DFT results

Within DFT (PBEsol), monoclinic Li<sub>2</sub>TaO<sub>2</sub> (C2/m, monoclinic) (keeping the Li<sub>2</sub>VO<sub>2</sub> lattice) is found to have an average nearest-neighbour interatomic distance of 1.906 Å and a mean distance between the tantalum site and the 6 closest atoms of 2.275 Å.
Within DFT (PBEsol), tetragonal Mo<sub>2</sub>SiN (P4/mmm, tetragonal) is found to have a density of states within about 0.2 eV of the Fermi energy of 0.898 states/eV per atom and an average Fermi velocity of 3.481 10⁵ m/s.
hexagonal manganese(II) selenide (MnSe) (P6<sub>3</sub>/mmc, hexagonal) was studied in DFT (PBEsol), where its highest spin magnetic moment among all atomic sites equals 3.853 Bohr magnetons.
Within r2SCAN meta-GGA, ScInN2 (R-3m) is found to have a volume per atom of 12.1 Å³ per atom.
Within DFT (PBE), hexagonal Ta<sub>2</sub>MoN<sub>3</sub> (P-6, hexagonal) is found to have a heat of formation of -0.81 eV per atom.
α-lithium metaaluminate (under uniaxial strain of -1.5% in the [0001] direction, other dimensions fixed) was studied in PET-OMat-S+D3(BJ) (machine-learned potential), where its elastic strain energy equals 1.632 meV/atom and its uniaxial normal stress (compression negative) equals -4.422 GPa.
Within DFT (PBE), cubic aluminium nitride (AlN) (F-43m, cubic) (-0.8% biaxial strain parallel to (001)) is found to have a calculated direct band gap of 4.031 eV. Experimentally, AlN (F-43m) has a smallest direct gap of 5.93 eV (film, spectroscopic ellipsometry).
Al₆GaInN₈ (Pm) was studied in PET-MAD-S 1.6 (machine-learned potential), where its Hill-averaged shear modulus G<sub>H</sub> equals 112.7 GPa and its VRH-averaged elastic modulus E equals 282.4 GPa.
tetragonal mercury(I) bromide (HgBr) (I4/mmm, tetragonal) was studied in rev-vdW-DF2, where its average electron effective mass equals 0.32 m₀.
Within DFT (PBEsol), a 2D form of CeLaTe<sub>6</sub> (in-plane ε<sub>xx</sub> = ε<sub>yy</sub> = -0.5%) is found to have an average nearest-neighbour interatomic distance of 3.131 Å, a thickness d from the bottommost to the topmost atom of 9.207 Å, a shortest La–X distance (X in the first shell) of 3.216 Å and a longest La–X distance (X = first-shell neighbor) of 3.346 Å.
Within PET-MAD-S 1.6 (machine-learned potential), hexagonal MgZn (P-6m2, hexagonal) (+1.5% biaxial strain parallel to (0001)) is found to have an elastic strain energy of 2.432 meV/atom and an average in-plane stress (tensile positive) of 1.395 GPa.
tetragonal LaFeSi (P4/nmm, tetragonal) was studied in DFT (PBEsol), where its density of states within about 0.2 eV of the Fermi energy equals 0.889 states/eV per atom.
Within DFT (PBE), YSc3In2N6 (Cm) (-1.5% uniaxial strain along [100]) is found to have an elastic strain energy of 1.986 meV/atom and a uniaxial normal stress (compression negative) of -3.299 GPa.
Within DFT (PBEsol), monoclinic hafnium titanate (HfTiO<sub>4</sub>) (P2<sub>1</sub>/m, monoclinic) (uniaxially strained by +3.6% along [010]) is found to have a calculated direct band gap of 2.873 eV.
Within PET-OMAD-S (machine-learned potential), Li2TaVSe6 (R3) is found to have a Hill-averaged shear modulus G<sub>H</sub> of 16.12 GPa, a VRH-averaged elastic modulus E of 43.09 GPa, an elastic stiffness c11 of 70.83 GPa, an elastic stiffness c12 of 25.81 GPa, an elastic stiffness c13 of 32.09 GPa and an elastic stiffness c33 of 73.71 GPa.
tetragonal W<sub>2</sub>PtAl<sub>5</sub> (P4/mmm, tetragonal) was studied in EAM (force field) (remark: without LO-TO splitting), where its ω<sub>max</sub>(Γ) equals 283 cm-1.
A 2D form of Ge<sub>3</sub>SnO<sub>4</sub> was studied in HSE06 hybrid DFT, where its calculated bandgap equals 3.75 eV.
calcite-type vanadium(III) borate (-1% biaxial strain parallel to (0001)) was studied in DFT (PBE), where its a equals 4.591 Å, its c-axis lattice parameter equals 14.82 Å, its ρ equals 4.041 g/cm³, its average nearest-neighbour interatomic distance equals 1.512 Å, its shortest B–X distance (X in the first shell) equals 1.383 Å and its longest B–X distance (X = first-shell neighbor) equals 1.383 Å. Measurements on unstrained VBO3 (R-3c) find a = 4.573, c = 14.32 Å (diffraction).
rhombohedral Ge<sub>3</sub>Si<sub>3</sub>N<sub>8</sub> (R3, rhombohedral) was studied in mBJ, where its average electron effective mass equals 0.35 m₀.
Within LAK, monoclinic CdZnO<sub>2</sub> (Cm, monoclinic) (44% unlike-species pairs, Cm ordering) (remark: doubtful: it includes the strain energy of another functional's geometry) is found to have a total energy minus that of the Cm configuration in which 61% of pairs are unlike of 26.16 meV/atom.
trigonal SbBP<sub>2</sub> (P-3m1, trigonal) was studied in PBE+D3(BJ), where its heat of formation equals 0.03 eV per atom.
tetragonal Fe<sub>3</sub>Co<sub>2</sub>Ni (P4/mmm, tetragonal) was studied in WC, where its magnetization M equals 2.05 μ_B/atom.
Within DFT-LDA, Sn4C9Si3 (P3m1) is found to have a density of states within about 0.4 eV of the Fermi energy of 0.100 states/eV per atom.
Within DFT (PBE), a sheet of In2SeS (remark: doubtful) is found to have a conduction band minimum below the vacuum level of 4.72 eV.